First-principles data

SrPdS (I41md) by DFT-r2SCAN (remark: doubtful) => hole conductivity effective mass (directional harmonic mean) 0.614 m₀
MgSn2ZnTe4 (Pmm2) by B3LYP => theoretical lowest direct band-gap energy E_dir 1.286 eV
BaMgNi5P2 (P4/mmm) by PET-MAD-S 1.6 (machine-learned potential) => V/N 15.6 Å3/atom
Li2RaGeSe4 (I-42m), -0.8% uniaxial strain along [100] by DFT-r2SCAN => electron effective mass 0.42 m₀
sodium metaantimonate (NaSbO3) (Cmcm) by DFT-PBEsol => V/N 11.6 Å3/atom [measured: NaSbO3 (R-3): volume 12.92 Å³/atom (diffraction)]
Ti2Ni (I4/mcm) by DFT (LDA) => DOS within ~0.2 eV of E_F 1.545 states/eV per atom
magnesium orthostannate (Mg2SnO4) (C2/m) by WC (remark: doubtful: it includes the strain energy of another functional's geometry) => E_form -2.26 eV per atom
C4H5NO4S (P-1), +2% biaxial strain in the (100) plane, other dimensions held by HISS => theoretical E_gap 5.48 eV
K6Bi2SC4O16 (Fd-3) by TM (remark: doubtful: it includes the strain energy of another functional's geometry) => E_form -1.55 eV per atom
Pb4Cd2TeSSe4 (C2), -0.8% equibiaxial strain in (100) by DFT-r2SCAN => theoretical lowest direct band-gap energy E_dir 0.804 eV
Pt5CdSi (P4/mmm) by DFT-HSE06 => DOS within ~0.2 eV of E_F 0.451 states/eV per atom, G_VRH 66.43 GPa, Young's modulus (Voigt–Reuss–Hill average) 180.3 GPa, elastic stiffness c11 280.7 GPa, elastic stiffness c12 218.2 GPa, elastic stiffness c13 154.3 GPa
NbSCl2 (C2) by HSE06+D3 => mass density 3.411 g/cm^3, nearest-neighbor distance averaged over all atoms 2.304 Å, cell length a 12.03 Å, lattice parameter b 4.958 Å, c 6.684 Å, β (conventional cell) 106.8 degrees